Compound & Space group & Case & observed & Functional & Remark & Result \\
\hline
HfPdSi & Pnma & - & - & PBE & doubtful: it includes the strain energy of another functional's geometry & formation energy per atom -0.94 eV/atom \\
ordered Mg0.5Zn0.5O & Pmmn & Na-for-Mg substitution (site 2 of 2), x_Na = 12.5% & Mg0.5Zn0.5O (alloy): band gap 4.5 eV (film, metastable solid solution) & LDA & doubtful: the moment doesn't fit the electron count, so bands are partly filled on this k-mesh & theoretical width of the largest electronic gap close to E_F 2.255 eV; theoretical energy separation between the highest filled and lowest empty states 0.000 eV \\
(001)-oriented rutile GeO2 surface & - & 7.2 Å slab & - & LDA & - & IP 7.04 eV \\
(11-20)-oriented ordered Ge0.75Si0.25 surface & P3m1 & H-terminated 6.0 Å slab & - & PBE & - & electron affinity (EA) 3.14 eV \\
LiCo2 & P63/mmc & Ni-for-Co substitution (site 1 of 2), x_Ni = 4.17% & - & PBEsol & - & density of states within about 0.4 eV of the Fermi energy 1.012 states/eV per atom; spin polarization ratio near the Fermi energy -54.67 %; total spin magnetic moment of the cell 34.24 μ_B; largest atomic spin magnetic moment 1.660 μ_B \\
Sc6FeSb2 & P-62m & - & volume 21.81 Å³/atom (diffraction) & PBEsol & - & cell volume per atom 21.0 A^3/atom \\
TaWO4 & Cmmm & - & - & SCAN & - & density of states within about 0.4 eV of the Fermi energy 0.401 states/eV per atom \\
(010)-oriented MnP-type NiGe surface & - & 6.9 Å slab & - & PBEsol & - & ⟨d_NN⟩ 2.322 Å; geometric slab thickness excluding atomic radii 5.218 Å; minimum nearest-neighbour distance 2.310 Å \\
Au2P3 & C2/m & - & formation enthalpy -97.5 kJ/mol, or -0.202 eV/atom (one of two discordant reported values) & PBEsol & - & formation energy per atom -0.12 eV/atom \\
(111)-oriented Au surface & Fm-3m & 18.8 Å slab & work function 5.31 eV ((111) face) & PBE & - & E_vac − E_F 5.13 eV \\
Al4SnO8 & C2/m & Pb substituting for Al (6-fold site), 8.33% Pb & - & r²SCAN & - & total spin magnetic moment of the cell 1 μ_B; largest atomic spin magnetic moment 0.147 μ_B \\
ordered BeAl1.5Ga0.5O4 & Pm & neutral Al vacancy (site 1 of 3), 42-atom simulation cell, with respect to the elemental phases & - & r²SCAN & doubtful: it includes the strain energy of another functional's geometry & formation energy E_f 12.86 eV \\
ordered In0.5Al0.5GaO3 & R3 & Pb-for-In substitution, site fraction 1/4 & - & vdW-DF-cx & - & total spin magnetic moment of the cell 0.926 μ_B; largest atomic spin magnetic moment 0.223 μ_B \\
(11-20)-oriented rosiaite-type SrSb2O6 surface & - & 5.4 Å slab & - & PBE & - & electron affinity (EA) 4.31 eV \\
SnSi2O6 & C2 & Ga-for-Sn substitution, site fraction 1/4 & - & MACE-MPA-0 (machine-learned potential) & - & substitution energy 0.38 eV \\
(001)-oriented NiB surface & Cmcm & 10.4 Å slab & - & PBEsol & - & E_vac − E_F 5.33 eV \\
(10-10)-oriented TaW2N3 surface & P-62m & 8.6 Å slab & - & PBEsol & - & E_vac − E_F 4.64 eV \\
(010)-oriented Ag2CuSn surface & P21/m & 9.3 Å slab & - & PBEsol+D3(BJ) & doubtful: it includes the strain energy of another functional's geometry & surface formation energy 1.46 J/m^2 \\
(110)-oriented B2 MgAu surface & - & 9.2 Å slab & - & MACE-MPA-0 (machine-learned potential) & - & surface formation energy 0.71 J/m^2 \\
AuSbTe2 & R3m & - & - & MACE-MPA-0 (machine-learned potential) & - & bulk modulus K 23 GPa \\
ordered In0.5Ga0.5S & - & sheet & - & r²SCAN & - & theoretical E_g 2.28 eV \\
Au5CuSn6 & P-3m1 & - & - & PBE & - & formation energy per atom -0.17 eV/atom \\
ordered Hf0.75Zr0.25O2 & I-42m & neutral O vacancy (next to 1 Hf and 1 Zr), 24-atom simulation cell, with respect to the elemental phases & - & MACE-MPA-0+D3(BJ) (machine-learned potential) & - & formation energy E_f 5.93 eV \\
(11-20)-oriented TaGe2Sb surface & R3m & 7.3 Å slab & - & r²SCAN & doubtful: it includes the strain energy of another functional's geometry & surface formation energy 0.65 J/m^2 \\
ordered Sn0.5Ge1.5SiN4 & Pm & neutral N vacancy (site 8 of 8), periodic cell with 28 atoms & - & r²SCAN & doubtful & total spin magnetic moment of the cell 0.417 μ_B; largest atomic spin magnetic moment 0.027 μ_B \\
ordered In0.5Ga0.5Te & - & Hg-for-Ga substitution in a sheet, site fraction 1/9 & - & HSE06 & doubtful & total spin magnetic moment of the cell 1 μ_B \\
Sn2PtS3Se3 & Cm & sheet, 1 layer & - & HSE06@PBE & - & theoretical E_g^dir 1.905 eV \\
CuAl3 & R-3m & (010) surface, 4.2 Å film & - & PBE & doubtful & density of states within about 0.2 eV of the Fermi energy 0.357 states/eV per atom \\
Hf2Zr2CN3 & C2/m & - & - & PBE & - & cell volume per atom 12.2 A^3/atom \\
NbMo2 & P-3m1 & - & - & AM05 & - & density of states within about 0.2 eV of the Fermi energy 0.892 states/eV per atom \\
(110)-oriented SiCO4 surface & C2221 & 4.5 Å slab & - & HSE06 & - & IP 9.99 eV \\
InGaAl4P6 & P3m1 & - & - & PBEsol & - & bulk modulus K 83 GPa \\